At the AM05 level, Ag$_{2}$CdGeSeTe$_{3}$ [Cm] (remark: doubtful: it includes the strain energy of another functional's geometry) shows an E$_{form}$ of -0.2 eV/atom.
At the PET-OMat-S (machine-learned potential) level, K4IClBr2 [I-4] shows an E$_{form}$ of -1.8 eV/atom.
At the HSE level, NaGaSe$_{2}$ [I-42d] shows a calculated energy band gap of 2.8 eV.
At the GAM level, TaWMo$_{4}$ [P-3m1] shows a volume per atom of 16 Å3/atom.
At the RS-DDH level, Lu$_{4}$S$_{3}$O$_{4}$ [Amm2] (constrained to the Y$_{4}$S$_{3}$O$_{4}$ lattice) shows a calculated energy band gap of 3.1 eV.
According to HSE, Ga$_{3}$Al$_{2}$P$_{2}$Sb$_{3}$ [R3m] (-0.5% isotropic strain within the (0001) plane) has a calculated minimum vertical band gap of 0.907 eV, an energy difference ΔE with respect to the unstrained lattice of 0.598 meV atom⁻¹ and a mean in-plane stress (negative in compression) of -0.763 GPa.
At the GGA-PBEsol level, Pb3Zn2STe4 [Cm] shows a calculated minimum vertical band gap of 0.776 eV.
According to r²SCAN, VAg3Cu2 [P4/mmm] (remark: not the ground state; doubtful) has a c-axis resistivity–mean free path product of 15.15 10⁻¹⁶ Ω m².
According to OFR2, Ta3Ir5 [Amm2] has a volume per atom of 15 Å3/atom.
At the DFT-LDA level, MgY$_{2}$HfO$_{6}$ [R-3] shows an incompressibility of 124 GPa.
According to r²SCAN, Al$_{4}$CO$_{4}$ [Cmc2$_{1}$] (under uniaxial strain of +2.25% in the [001] direction, other dimensions fixed) has a lowest zone-centre optic mode frequency (negative when imaginary) of 160.4 cm-1.
At the DFT-LDA level, H$_{2}$P$_{2}$ZrO$_{6}$ [P-3m1] shows a lowest zone-centre optic mode frequency (negative when imaginary) of -45.35 cm-1.
At the HISS level, Ta2WVS8 [Pmm2] shows a calculated energy band gap of 0.0 eV.
According to r²SCAN, Sr$_{2}$CrO$_{2}$Cl$_{2}$ [I4/mmm] (remark: not the ground state) has a volume per atom of 18 Å3/atom.
According to vdW-DF3-opt1, RbAlBr$_{5}$Cl [P1] has a mixing energy relative to RbAlBr$_{6}$ and RbAlCl$_{6}$ in the P1 structure of -21.70 meV atom⁻¹.
According to HSE, Sc2SnGeO7 [Cm] has an E$_{form}$ of -2.6 eV/atom.
At the GGA-PBEsol level, KLiB$_{2}$O$_{4}$ [I-4] shows a volume per atom of 9 Å3/atom.
At the SevenNet-0 (machine-learned potential) level, Fe$_{2}$Ni$_{2}$Tl [R-3m] shows an elastic tensor component C$_{44}$ of 45.37 GPa, a Poisson's ratio (Voigt–Reuss–Hill average) of 0.377, a longitudinal sound velocity v$_{l}$ (polycrystalline) of 3.700 km s⁻¹, a v$_{t}$ (polycrystal) of 1.647 km s⁻¹ and a Debye temperature derived from elastic moduli of 230.2 K.
According to rev-vdW-DF2, LaH$_{2}$Br [R-3m] has an orientationally averaged effective hole mass (harmonic average) of 0.605 mₑ.
According to vdW-DF-cx, Mn3FeNi2 [P4/mmm] (-1.5% biaxial strain in the (110) plane) (remark: doubtful: the cells may be in different spin or electronic states, so their differences needn't come from the stated change) has a total magnetic moment per atom of 2.0 μB/atom.
At the GGA-PBEsol level, BeGeN$_{2}$ [I-42d] (+1.6% biaxial strain parallel to (100), zero out-of-plane strain) shows a calculated minimum vertical band gap of 3.106 eV. In the lab, unstrained BeGeN2 (Pmc21) shows a band gap of 4.9 eV (powder, diffuse reflectance).
At the evGW0@r2SCAN level, CsHO [Cmc2$_{1}$] shows a calculated minimum vertical band gap of 6.505 eV.
At the HSE level, HfTa$_{3}$Nb$_{4}$ [P4/mmm] shows a volume per atom of 18 Å3/atom.
At the r2SCAN+rVV10 level, Rb$_{2}$GeF$_{4}$Br$_{2}$ [I4/mmm] shows a conduction-band effective mass of 0.59 mₑ.